Simulation summary

Task: estimate the DFT (PBEsol) result for BaCaSe₄Sr₂ (space group No. 65) ((010) in-plane biaxial strain of +0.75%).
Answer: volume 30.2 Å³/atom

Q: What does HSE06 hybrid DFT give for BP (space group R-3m)?
A: The calculated smallest direct gap is 3.349 eV.
Experimentally, BP (F-43m) has a smallest direct gap of 4.25 eV (film, photo- and electroreflectance).

Q: What does r²SCAN-L give for ScPtCo4 (space group F-43m)?
A: The density of states within about 0.2 eV of the Fermi level is 1.146 states/eV per atom, the spin polarisation near the Fermi level is -78.95 % and the largest spin moment on one atom is 1.689 μB.

Q: What does r2SCAN meta-GGA give for Au₃Pt₂Y (space group No. 44)?
A: The formation energy is -0.65 eV/atom.

Q: What does DFT-LDA give for GePb₄Sn (space group No. 156)?
A: The formation energy is 0.24 eV/atom.

Task: estimate the TPSS result for LaTlS2 (space group R-3m) (remark: doubtful: it includes the strain energy of another functional's geometry).
Answer: formation energy -1.55 eV/atom

Task: estimate the r2SCAN meta-GGA result for InGaAlSb3 (space group Cm).
Answer: density 5.136 g/cm³, mean distance to the nearest neighbour 2.689 Å, lattice constant a 14.74 Å, lattice constant b 4.446 Å, lattice constant c 6.292 Å and β of the conventional cell 115.2 °

Q: What does AM05 give for COZr₂ (space group No. 166) (under uniaxial strain of -1% in the [0001] direction)?
A: The volume is 12.3 Å³/atom.

Task: estimate the DFT (PBEsol) result for MgNi₃S₄ (space group No. 215).
Answer: lowest optical phonon at the zone centre (negative if imaginary) 100.5 cm⁻¹

Task: estimate the PET-OMat-S (machine-learned potential) result for HfMn₂Ti₈Zr (space group No. 2).
Answer: transverse speed of sound in a polycrystal 2.913 km/s and elastic Debye temperature 378.4 K

Q: What does HSE06 hybrid DFT give for MgSTe₄Zn₄ (space group No. 82)?
A: The density is 4.952 g/cm³, the mean distance to the nearest neighbour is 2.536 Å, the lattice constant a is 9.573 Å, the lattice constant c is 6.062 Å and the mean distance from the Mg site to its 4 nearest neighbours is 2.761 Å.

Task: estimate the DFT (PBEsol) result for MgCdZn2S4 (space group Cm).
Answer: volume 21.3 Å³/atom